Calculated properties

1. Ge2N4Si in P2_1/m, #11, (010) biaxial strain, ε = +3%: HSE06@PBE calculated E_gap 3.6 eV
2. Se2Zr in P-3m1, #164: optB88-vdW calculated E_gap 0.4 eV [expt.: optical gap = 1.2 eV (C6 (CdI2 type), 298 K)]
3. tetragonal LaOCl in P4/nmm, +3% biaxial strain in the (001) plane, other dimensions held: HSE06@PBE calculated E_gap 6.8 eV
4. C3Si in P3m1, +2.4% shear strain between [0001] and [1-100]: GFN1-xTB (tight binding) calculated E_gap 1.7 eV
5. NbSi4Ti2Zr in Pmmm, #47, uniaxial strain ∥ [001]: +2.4%: DFT-LDA calculated E_gap 0.0 eV
6. brannerite-type O6V2Zn, (001) biaxial strain, ε = -2.4%: optB88-vdW calculated E_gap 2.3 eV [expt.: unstrained O6V2Zn (C2/m): band gap = 2.09 eV (powder, diffuse reflectance)]
7. Ba2NbO6Ru in P4/mmm, #123, uniaxial strain ∥ [110]: +2%: HSE03 calculated E_gap 0.0 eV
8. Mo2Se8TiW in Pmm2, #25: optB88-vdW calculated E_gap 0.0 eV
9. GaAl3N4 in Cm, Cm order with 42% unlike pairs: HSE06@PBE calculated E_gap 4.9 eV [expt.: GaAl3N4 (alloy, P63mc): band gap = 5.2 eV (film, doped, 295 K, photoluminescence)]
10. rhombohedral BiFeO3 in R3c, #161: rSCAN (remark: not the ground state) calculated E_gap 0.7 eV
11. HfZrTi2O8 in Cm: WC calculated E_gap 3.4 eV
12. BiGeSbTe4 in R3m, #160: r2SCAN meta-GGA calculated E_gap 0.3 eV [expt.: BiGeSbTe4 (trigonal, R-3m): band gap = 0.2 eV]
13. AlAs2In5Sb4 in Cm, #8: HSE06 hybrid DFT calculated E_gap 0.3 eV
14. F6KNaZn2 in Fm-3m, #225, external pressure of 9 GPa: HSE03 calculated E_gap 5.7 eV
15. AlInP2 in P-4m2, #115: HSE06@PBE calculated E_gap 2.2 eV [expt.: Al0.5In0.5P (alloy, F-43m): smallest direct gap = 2.69 eV (film, 5 K)]
16. MoSSe in P-6m2, #187, (0001)-plane biaxial strain: +2%, cell clamped out of plane: PBE0 calculated E_gap 1.4 eV [expt.: MoSSe (P3m1): optical gap = 1.68 eV (film, 1 layer, photoluminescence)]
17. wurtzite CSi: DFT-LDA calculated E_gap 2.2 eV [expt.: band gap = 3.33 eV (optical)]
18. Au4Br2ClN3 in C2, #5, uniaxial strain ∥ [100]: +1.5%: DFT (PBE) calculated E_gap 0.0 eV
19. spinel GeNi2O4, without spin polarization: PBE0 calculated E_gap 0.0 eV
20. SiTi in Cmmm, #65, (001)-plane biaxial strain: -4.5%, cell clamped out of plane: DFT (PBEsol) calculated E_gap 0.0 eV [expt.: unstrained SiTi (Pnma): band gap = 0 eV (metallic, no gap)]
21. K2NbO6Ta in P4mm, #99: HSE06@PBE calculated E_gap 3.5 eV [expt.: KTa0.5Nb0.5O3 (alloy): band gap = 3.6 eV]
22. Fe2Mn2Ni3Pd in Pmmm, #47, uniaxial strain ∥ [010]: -0.75%: AM05 calculated E_gap 0.0 eV
23. 2H-AsIn, (11-20)-plane biaxial strain: +1%, cell clamped out of plane: DFT (PBEsol) calculated E_gap 0.0 eV [expt.: AsIn (wurtzite, P63mc): band gap = 0.48 eV (nanostructure, 10 K, polarized photocurrent spectroscopy)]
24. AlInN4Y2 in P3m1, #156: HSE06@PBE calculated E_gap 2.1 eV